{"compound": "ZrAlB4", "space_group": "Pmmm", "method": "LDA", "volume [Å³/atom]": 9.1}
{"compound": "BaSrTi₂O₆", "space_group": "P4/mmm", "system": "P4/mmm order with 67% unlike pairs", "method": "GGA-PBEsol", "volume [Å³/atom]": 12.2}
{"compound": "Sn4S7Se", "space_group": "P3m1", "system": "-1.2% biaxial strain in the (0001) plane", "method": "PBE+D3(BJ)", "volume [Å³/atom]": 22.6}
{"compound": "PtPd₂NiSi₄", "space_group": "Pm", "method": "LDA", "volume [Å³/atom]": 13.7}
{"compound": "Mg₅ZnO₆", "space_group": "C2/m", "system": "-1% biaxial strain in the (001) plane", "method": "GGA-PBE", "volume [Å³/atom]": 9.5}
{"compound": "MgZn₂O₃", "space_group": "P6₃mc", "method": "rigid-ion Morse (force field)", "volume [Å³/atom]": 11.8}
{"compound": "Hf₂ZrTiO₈", "space_group": "I4̄", "system": "-2.4% biaxial strain in the (100) plane", "method": "CHGNet 0.3.0+D3(BJ) (machine-learned potential)", "volume [Å³/atom]": 10.7}
{"compound": "HgZn₂Sn", "space_group": "F4̄3m", "system": "at 4 GPa", "method": "GGA-PBEsol", "volume [Å³/atom]": 19.2}
{"compound": "InGaAl2N4", "space_group": "Cm", "system": "+1.6% biaxial strain in the (001) plane", "method": "GGA-PBE", "volume [Å³/atom]": 12.4}
{"compound": "Ag2CrNiO4", "space_group": "C2/c", "method": "PBE+U", "volume [Å³/atom]": 12.3}
{"compound": "HfSeS", "space_group": "P3̄m1", "system": "+3% biaxial strain in the (0001) plane", "method": "optB88-vdW", "volume [Å³/atom]": 24.6}
{"compound": "ordered AlP₀.₂₅As₀.₇₅", "space_group": "Pm", "method": "PBE+D3(BJ)", "volume [Å³/atom]": 22.5}
{"compound": "PbBi₂ZrO₆", "space_group": "Pmm2", "method": "r²SCAN", "volume [Å³/atom]": 17.5}
{"compound": "ordered Sc₀.₅Al₀.₅N", "space_group": "R3̄m", "system": "+2% biaxial strain in the (11-20) plane", "method": "PET-OMat-S (machine-learned potential)", "volume [Å³/atom]": 10.3}
{"compound": "o-HfO₂", "space_group": "Pca2₁", "system": "-0.75% biaxial strain in the (001) plane", "method": "PET-OMAD-S (machine-learned potential)", "volume [Å³/atom]": 10.8, "experiment": "unstrained HfO2 (P21/c): volume 11.53 Å³/atom (diffraction)"}
{"compound": "alpha-cristobalite-like CO₂", "method": "GGA-PBE", "volume [Å³/atom]": 7.8, "experiment": "CO2 (Pa-3): volume 14.82 Å³/atom (150 K, diffraction)"}